Calculated properties

SevenNet-l3i5 (machine-learned potential) gives a neutral zinc-on-germanium antisite in CaZnGe [No. 194] (24-atom cell, from the pure elements) a ΔEf of 0.9 eV. r2SCAN meta-GGA gives the neutral carbon interstitial in LaPdGa5 [No. 123] (28-atom cell, from the pure elements) a ΔEf of 1.1 eV. rev-vdW-DF2 predicts that a barium-for-strontium substitution in Sr2PdIn2Sn4 [No. 139] (1 in 8) has a density of states within about 0.4 eV of the Fermi energy of 0.502 states/eV per atom. r2SCAN meta-GGA predicts that V5Si [No. 65] has a mean atomic volume of 13 Å3/atom. DFT (PBEsol) gives a (110) slab of LaAu2 (about 8 Å thick, with Cu for the outermost Au) a density of states within about 0.2 eV of the Fermi energy of 0.801 states/eV per atom. Measurements on bulk TiIrGe (Pnma) find a band gap of 0 eV (a metal, no gap). optB88-vdW gives TiIrGe(11-20) [No. 187] (6.4 Å film) a theoretical bandgap of 0.0 eV. DFT (PBEsol) gives a neutral palladium vacancy (next to 4 Al and 8 Pt) in Pt4Pd3Al [No. 139] (32-atom cell) a density of states within about 0.4 eV of the Fermi energy of 1.000 states/eV per atom. DFT (PBEsol) gives Mg4Ag5Bi(110) [No. 123] (7.1 Å film) a γ_surf of 0.8 J m-2. DFT-LDA gives a zinc-for-gallium substitution (site 4 of 5) in InGa5PAs5 [No. 6] (1 in 10) (remark: doubtful: it includes the strain energy of another functional's geometry) an energy of substitution of 0.7 eV. HSE06 hybrid DFT gives ordered Hf0.5Zr0.5NbSe3Te [No. 6] (remark: doubtful: it includes the strain energy of another functional's geometry) an E_form of -1.1 eV/atom. DFT (PBEsol) gives a neutral arsenic-on-gallium antisite (site 4 of 8) in ordered GaAs0.875Sb0.125 [No. 6] (32-atom cell, from the pure elements) a ΔEf of 1.8 eV. DFT (PBEsol) gives a neutral titanium vacancy in Y2TiNbSi2 [No. 115] (24-atom cell, from the pure elements) a ΔEf of 3.1 eV. r2SCAN-L gives TiMo2Al [No. 216] (remark: doubtful: it includes the strain energy of another functional's geometry) an E_form of -0.2 eV/atom. HSE06 hybrid DFT gives Sn substituting for Si (11-fold site) in Fe3Al2Si3 [P-1] (16.7% Sn) an a-axis length of 4.638 Å, a cell length b of 6.323 Å, a unit-cell parameter c of 7.532 Å, an average nearest-neighbor distance at the 11-coordinate dopant site of 2.623 Å and a relative change in volume per atom of 5.931 %. DFT (PBEsol) predicts that HfTiTaPd [No. 99] has a density of states within about 0.2 eV of the Fermi energy of 0.861 states/eV per atom, an average Fermi velocity of 3.967 10⁵ m/s, a shear modulus (VRH average) of 42.80 GPa, an isotropic Young's modulus in the Voigt–Reuss–Hill (VRH) scheme of 118.0 GPa, an elastic tensor component C11 of 187.4 GPa and an elastic tensor component C12 of 166.7 GPa. HSE06 hybrid DFT predicts that a selenium-for-chlorine substitution (site 1 of 2) in Na2CdSnCl6 [No. 146] (1 in 24) has an energy of substitution of 2.3 eV. MS-PBEl predicts that a neutral palladium vacancy (site 2 of 5) in VPd12Ag3 [No. 123] (32-atom cell, from the pure elements) (remark: doubtful: it includes the strain energy of another functional's geometry) has a ΔEf of 1.2 eV. r2SCAN+SOC gives MgYRh(10-10) [No. 189] (12.5 Å film) (remark: doubtful: it includes the strain energy of another functional's geometry) a γ_surf of 1.2 J m-2. HSE06 hybrid DFT gives an aluminum-for-tin substitution (site 6 of 8) in Au5Cu3Sn8 [No. 156] (1 in 24) an energy of substitution of -0.1 eV. HSE06 hybrid DFT gives Nb5AlSn2(101) [No. 140] (11.6 Å film) a density of states within about 0.2 eV of the Fermi energy of 0.513 states/eV per atom. r2SCAN meta-GGA predicts that Cr3CN(110) [No. 63] (5.3 Å film) has an average distance from each atom to its closest neighbor of 1.885 Å, a slab thickness between the outermost nuclei of 3.992 Å and a shortest interatomic distance of 1.821 Å. PET-OMat-S (machine-learned potential) predicts that a neutral sodium-on-gallium antisite in Na3GaI4 [No. 139] (32-atom cell, from the pure elements) has a ΔEf of -1.8 eV. EV93 gives a neutral palladium vacancy (site 1 of 3) in Sr2Pd4AuGa3 [No. 115] (30-atom cell) a density of states within about 0.4 eV of the Fermi energy of 0.454 states/eV per atom. SevenNet-l3i5 (machine-learned potential) predicts that Sc4C2F [No. 166] has a mean atomic volume of 15 Å3/atom.